DFT (PBEsol) run on orthorhombic CuRu (Pmma) (remark: doubtful) finished: electronic density of states near the Fermi level (within about 0.2 eV) = 0.952 states/eV per atom, mean magnitude of the group velocity on the Fermi surface = 2.974 10⁵ m/s
DFT (PBEsol) run on cubic IrPd3 (Pm-3m) finished: electronic density of states near the Fermi level (within about 0.2 eV) = 1.445 states/eV per atom, mean magnitude of the group velocity on the Fermi surface = 3.553 10⁵ m/s, Hill shear modulus = 97.82 GPa, VRH Young's modulus = 259.4 GPa, elastic stiffness c11 = 333.6 GPa, elastic stiffness c12 = 206.4 GPa
WC run on hexagonal GeMo6Si2 (P-62m) finished: electronic density of states near the Fermi level (within about 0.2 eV) = 0.586 states/eV per atom
DFT (PBEsol) run on orthorhombic Al2CuIr (Cmme) finished: electronic density of states near the Fermi level (within about 0.2 eV) = 0.083 states/eV per atom
HSE12+SOC run on monoclinic Al4NbW3 (Pm), at the lattice parameters of Ti3NbAl4 finished: electronic density of states near the Fermi level (within about 0.2 eV) = 0.360 states/eV per atom
DFT (PBEsol) run on rhombohedral CoNiPt2Si2 (R3m), -0.75% isotropic strain within the (0001) plane finished: electronic density of states near the Fermi level (within about 0.2 eV) = 0.325 states/eV per atom, E_strain = 1.065 meV/atom, mean in-plane stress σ∥ (positive = tensile) = -1.781 GPa
vdW-DF3-opt1 run on orthorhombic B2CoNi (Pmn21) finished: electronic density of states near the Fermi level (within about 0.2 eV) = 0.449 states/eV per atom
HSE06 hybrid DFT run on hexagonal Ag2BaPt3 (P6/mmm) finished: electronic density of states near the Fermi level (within about 0.2 eV) = 0.250 states/eV per atom
DFT (PBEsol) run on tetragonal AlCu2 (I4/mmm) finished: electronic density of states near the Fermi level (within about 0.2 eV) = 0.248 states/eV per atom, mean magnitude of the group velocity on the Fermi surface = 9.913 10⁵ m/s
DFT (PBEsol) run on trigonal Na2O2Pt (P-3m1), at the lattice parameters of Na2NiO2 finished: electronic density of states near the Fermi level (within about 0.2 eV) = 0.797 states/eV per atom
DFT (PBEsol) run on orthorhombic AsCuPtS2 (Cmc21) finished: electronic density of states near the Fermi level (within about 0.2 eV) = 0.099 states/eV per atom
r2SCAN meta-GGA run on Ti2B (R-3m) finished: electronic density of states near the Fermi level (within about 0.2 eV) = 0.801 states/eV per atom, mean magnitude of the group velocity on the Fermi surface = 2.639 10⁵ m/s
mBEEF run on cubic MgNZr3 (Pm-3m) finished: electronic density of states near the Fermi level (within about 0.2 eV) = 0.440 states/eV per atom
OFR2 run on orthorhombic GeRh4SiTi2 (Cmmm), (001) biaxial strain, ε∥ = +1.5%, ε⊥ = 0 finished: electronic density of states near the Fermi level (within about 0.2 eV) = 0.375 states/eV per atom, E_strain = 10.23 meV/atom, mean in-plane stress σ∥ (positive = tensile) = 7.818 GPa
r2SCAN meta-GGA run on tetragonal ordered NiAl0.5Ga0.5 (P4/mmm), at the lattice parameters of Pd2AlGa finished: electronic density of states near the Fermi level (within about 0.2 eV) = 0.500 states/eV per atom, mean magnitude of the group velocity on the Fermi surface = 6.141 10⁵ m/s, maximum site-projected spin moment = 0.000 Bohr magnetons
rVV10 run on tetragonal Co3Ti4W (P4/mmm) finished: electronic density of states near the Fermi level (within about 0.2 eV) = 1.021 states/eV per atom
r2SCAN meta-GGA run on Zr2VAlN2 (Imm2) (remark: doubtful: the average over energy may be far from the value at the Fermi level itself, and can even change the other way) finished: electronic density of states near the Fermi level (within about 0.2 eV) = 0.633 states/eV per atom
r2SCAN meta-GGA run on BaMgPd2Cd2 (P-3m1), on the lattice of BaMgPd2Zn2 finished: electronic density of states near the Fermi level (within about 0.2 eV) = 0.371 states/eV per atom
vdW-DF run on monoclinic C4HfNb2Ta (P2/m) finished: electronic density of states near the Fermi level (within about 0.2 eV) = 0.359 states/eV per atom
r2SCAN meta-GGA run on Sn2GeSi (C2), +2.4% uniaxial strain along [100] finished: electronic density of states near the Fermi level (within about 0.2 eV) = 0.010 states/eV per atom, E_strain = 4.800 meV/atom, uniaxial stress σ (positive in tension) = 2.272 GPa
r2SCAN meta-GGA run on CoO2Pd delafossite, 5 GPa finished: electronic density of states near the Fermi level (within about 0.2 eV) = 0.116 states/eV per atom, Drude ħω_p (rms average over x, y and z) = 3.868 eV, Drude plasma frequency for light polarized in the basal plane = 4.734 eV, bulk resistivity × MFP, directional mean = 22.97 10⁻¹⁶ Ω m², resistivity–mean free path product in the basal plane = 15.34 10⁻¹⁶ Ω m²; vs experimental value: CoO2Pd (R-3m): plasma energy = 0.285 eV (along c, at room temperature, from a fit to reflectance spectra, on a single crystal); CoO2Pd (R-3m) at ambient pressure: plasma energy = 4.13 eV (in the basal plane, Drude-Lorentz fit to infrared conductivity)
r2SCAN meta-GGA run on trigonal In2MgSrZn2 (P-3m1) finished: electronic density of states near the Fermi level (within about 0.2 eV) = 0.357 states/eV per atom, Drude ħω_p (rms average over x, y and z) = 4.857 eV, Drude plasma frequency for light polarized in the basal plane = 5.061 eV, Drude ħω_p (c-axis component) = 4.421 eV, bulk resistivity × MFP, directional mean = 18.06 10⁻¹⁶ Ω m², resistivity–mean free path product in the basal plane = 16.62 10⁻¹⁶ Ω m²
rev-vdW-DF2 run on trigonal Cu2Ga2MgY (P-3m1) finished: electronic density of states near the Fermi level (within about 0.2 eV) = 0.508 states/eV per atom
v2-sregTM run on trigonal SSe3TaW (P3m1) finished: electronic density of states near the Fermi level (within about 0.2 eV) = 0.450 states/eV per atom
HISS run on Mg2PtSi (P63/mmc), on the lattice of Mg2PtAl finished: electronic density of states near the Fermi level (within about 0.2 eV) = 0.158 states/eV per atom
DFT (PBEsol) run on cubic NbW (Fd-3m) finished: electronic density of states near the Fermi level (within about 0.2 eV) = 0.620 states/eV per atom, mean magnitude of the group velocity on the Fermi surface = 7.637 10⁵ m/s
HISS run on orthorhombic Ag2GePbSr (Imm2) finished: electronic density of states near the Fermi level (within about 0.2 eV) = 0.258 states/eV per atom
HISS run on PtGe2 (Pnnm), +2% biaxial strain in the (001) plane finished: electronic density of states near the Fermi level (within about 0.2 eV) = 0.276 states/eV per atom, mean in-plane stress σ∥ (positive = tensile) = 6.335 GPa
r2SCAN meta-GGA run on tetragonal AgHfLiZr (P4mm) finished: electronic density of states near the Fermi level (within about 0.2 eV) = 0.412 states/eV per atom, Drude ħω_p (rms average over x, y and z) = 3.821 eV, Drude plasma frequency for light polarized in the basal plane = 3.986 eV, Drude ħω_p (c-axis component) = 3.467 eV, bulk resistivity × MFP, directional mean = 20.01 10⁻¹⁶ Ω m², resistivity–mean free path product in the basal plane = 18.45 10⁻¹⁶ Ω m²
HISS run on rhombohedral PtSe (R3m) (remark: doubtful) finished: electronic density of states near the Fermi level (within about 0.2 eV) = 0.322 states/eV per atom
DFT-LDA run on tetragonal Nb2RhV (P4/mmm) finished: electronic density of states near the Fermi level (within about 0.2 eV) = 0.908 states/eV per atom, mean magnitude of the group velocity on the Fermi surface = 2.902 10⁵ m/s
r2SCAN meta-GGA run on tetragonal RhVZn (P4/nmm), -1% isotropic strain within the (001) plane (remark: doubtful: the average over energy may be far from the value at the Fermi level itself, and can even change the other way) finished: electronic density of states near the Fermi level (within about 0.2 eV) = 0.621 states/eV per atom